PBEsol gives Ag4FCl3 (P4/mmm, No. 123) a volume per atom of 19 A^3/atom.
PBE gives Ge2N2O (Cmc21, No. 36) an a-axis lattice constant of 9.432 Å, a lattice constant b of 5.838 Å, a lattice parameter c of 5.179 Å, a theoretical density of 4.408 g/cm³ and an average nearest-neighbor distance ⟨dNN⟩ of 1.805 Å. In the lab, Ge2N2O (Cmc21) shows a = 9.312, b = 5.755, c = 5.105 Å (time-of-flight neutron diffraction, on the paper's own axes).
r2SCAN gives AlGa3N4 (P3m1) (-2.25% uniaxial strain along [11-20]) (remark: without LO-TO splitting) a top zone-centre optical mode of 786 cm-1.
EAM (force field) gives B2 NiAl (-2% [110] uniaxial strain) an energy relative to the unstrained structure of 2.250 meV per atom and a uniaxial stress (tension positive) of -3.127 GPa.